calcium nickel phosphide (Ca<sub>2</sub>Ni<sub>7</sub>P<sub>4</sub>) (#31) by r2SCAN meta-GGA => volume 13.2 Å³/atom; vs measured: volume = 13.61 Å³/atom (diffraction)
yttrium zinc indium selenide (YZnInSe<sub>3</sub>) (#63) by r²SCAN+rVV10 => mean electron effective mass 0.66 m_e
Tb<sub>2</sub>Fe<sub>2</sub>Si<sub>2</sub>C (#12) by r2SCAN meta-GGA => mean Bader charge (Tb) 1.61 e, mean Bader charge (Fe) -0.12 e, mean Bader charge (Si) -0.75 e, mean Bader charge (C) -1.46 e
cesium cerium mercury bromide (CsCeHg<sub>2</sub>Br<sub>8</sub>) (#2) by r²SCAN+rVV10 => site moments (Ce) 1.01 μB
VMnAl<sub>2</sub> intermetallic (#216) by r2SCAN meta-GGA => absorption of a small sphere in water (400 to 700 nm) 13 μm²/μm³, absorption of a small sphere in water (700 to 1350 nm) 2.7 μm²/μm³
cesium potassium indium iodide (CsKIn<sub>2</sub>I<sub>8</sub>) (#148) by r²SCAN+rVV10 shifted to the HSE06 gap => onset of direct absorption at 1 per μm 3.48 eV, calculated onset above band gap 0.02 eV, onset of direct absorption at 10 per μm 3.78 eV, direct absorption at 589 nm 0.00 per μm, efficiency of an ideal solar cell 0.5 μm thick by direct absorption 1.3 %
NbRh<sub>5</sub> intermetallic (#65) by r2SCAN meta-GGA => unscreened plasma energy of free electrons 5.30 eV, least unscreened plasma energy over polarisations 4.50 eV, lowest plasmon 9.72 eV, plasmonic quality −ε1/ε2 at 633 nm 0.34, sunlight absorbed by an opaque piece 28 %, daylight through a 10 nm film 10 %
magnesium rhodium silicide (MgRhSi) (#62) by r2SCAN meta-GGA => absorption of a small sphere in water (400 to 700 nm) 19 μm²/μm³, absorption of a small sphere in water (700 to 1350 nm) 5.8 μm²/μm³
Ba2PtAg (Amm2) by r2SCAN meta-GGA => colour CIELAB (L*) 69, colour CIELAB (a*) 4, colour CIELAB (b*) -1, colour CIELAB (C*) 4
Nb3S4 (P63/m) by r2SCAN meta-GGA => electrons per atom (filled shells, Nb 4d) 4.2, band centre from the Fermi level (filled shells, Nb 4d) -3.03 eV, electrons per atom (filled shells, S 3p) 4.4, band centre from the Fermi level (filled shells, S 3p) -4.35 eV
Si(SeO<sub>3</sub>)<sub>2</sub> (#14) by r2SCAN meta-GGA => nearest neighbours (Se–O) 1.71 Å, nearest neighbours (Si–O) 1.78 Å
lanthanum nickel scandium oxide (La<sub>2</sub>NiScO<sub>6</sub>) (#14) by r²SCAN+U => volume 12.4 Å³/atom